First-principles data

Formula; Symmetry; Case; Method; Remark; Result; measured
rock-salt ScN; Fm-3m; +2.25% [110]/[001] shear strain; PW91; without LO-TO splitting; ω_max(Γ) 292 cm-1; ScN (Fm-3m): highest zone-centre phonon 340.7 cm⁻¹ (film, spectroscopic ellipsometry)
In3GaSe4; P3m1; -; PBE+D3(BJ); -; "second-order elastic constant C13 11.35 GPa; second-order elastic constant C33 37.54 GPa; second-order elastic constant C44 8.52 GPa"; -
ordered CdSe0.5Te0.5; P3m1; (0001)-plane biaxial strain: -3%; PET-OMat-S (machine-learned potential); -; "elastic strain energy 13.39 meV atom⁻¹; mean in-plane stress (negative in compression) -2.208 GPa"; -
BaHgTe2; R-3m; -; DFT-PBEsol; doubtful: the gap is so narrow that the bands may be inverted; average electron effective mass 0.05 m_0; -
ordered Mg0.5Zn0.5O; R3m; at 8 gigapascals; GW (G₀W₀@PBE); -; theoretical lowest direct bandgap 3.649 eV; Mg0.5Zn0.5O (alloy, P63mc): band gap 4.5 eV (film)
Sm2YCdZn4; R-3m; [0001] axis strained uniaxially by -1%; DFT-PBE; -; theoretical band-gap energy 0.0 eV; -
HfMg; P-6m2; -; PET-OMat-S (machine-learned potential); -; E_f 0.2 eV per atom; -
NiTe2; P63/mmc; -; PBE+D3(BJ); doubtful; total energy with respect to the Pa-3 structure 95.09 meV atom⁻¹; -
Ni2AlSb; Pmn21; -; r²SCAN+rVV10; -; density of states N(E) averaged over approximately EF ± 0.2 eV 0.341 states/eV per atom; -
BaCaAsI; Pmm2; -; PET-OMAD-S (machine-learned potential); -; E_f -1.2 eV per atom; -
cubic Laves phase ZrZn2; -; -; DFT-PBEsol; -; "Poisson's ratio (Voigt–Reuss–Hill average) 0.284; polycrystalline longitudinal sound velocity 5.090 km/s; transverse sound velocity vt of the polycrystalline aggregate 2.794 km/s; ΘD (elastic) 367.7 K"; Debye temperature 327 K (cubic Laves, MgCu2 type, calorimetric, low-temperature heat capacity)
CdZn4S4Se; R3m; -3.6% uniaxial strain along [11-20]; MACE-MPA-0 (machine-learned potential); -; "elastic strain energy 6.724 meV atom⁻¹; uniaxial stress (tension positive) -2.744 GPa"; -
perovskite-type GdRh3B; -; [001] axis strained uniaxially by -3.6%; DFT-PBEsol; -; net spin moment 1.4 Bohr magnetons per atom; unstrained GdRh3B (cubic perovskite, Pm-3m): saturation moment per atom 1.384 μB (powder, in a saturating field, SQUID magnetometry)
Cu5Co3; Im-3m; -; MACE-MPA-0 (machine-learned potential); -; "second-order elastic constant C11 139.4 GPa; second-order elastic constant C12 158.1 GPa; second-order elastic constant C44 127.9 GPa"; -
Sc2AlN3; P-3m1; -; DFT-r2SCAN; -; average volume per atom 10 A^3/atom; -
ZnCdS2; P4/mmm; -; DFT-PBEsol; doubtful; density of states N(E) averaged over approximately EF ± 0.2 eV 0.134 states/eV per atom; -
LaHg2; P6/mmm; -; PW91; -; "density of states N(E) averaged over approximately EF ± 0.2 eV 0.746 states/eV per atom; average vF 5.200 10⁵ m/s"; -
Zr3Ni5Si8; Pmm2; at 2 gigapascals; DFT-PBE; -; average volume per atom 14 A^3/atom; -
CsLaCrO4; P4/nmm; -; PBE+U; -; net spin moment 0.0 Bohr magnetons per atom; -
Zr3Se4Te2; -; 2D form, with the lattice vectors of Pt3Se4Te2; RPBE+SOC; -; density of states N(E) averaged over approximately EF ± 0.2 eV 0.176 states/eV per atom; -
CdZn5OTe5; P3m1; -; r²SCAN+D3(BJ); doubtful: the gap is so narrow that the bands may be inverted; average electron effective mass 0.11 m_0; -
NaBrF; I4/mmm; -; PET-MAD-S 1.6 (machine-learned potential); -; average volume per atom 19 A^3/atom; -
TaVO5; Pm; -; DFT-r2SCAN; -; theoretical lowest direct bandgap 1.651 eV; -
BaSr2Nb3O9; P4/mmm; (001)-plane biaxial strain: -0.75%; DFT-PBEsol; -; ε⊥ (normal to the (001) plane) 0.486 %; -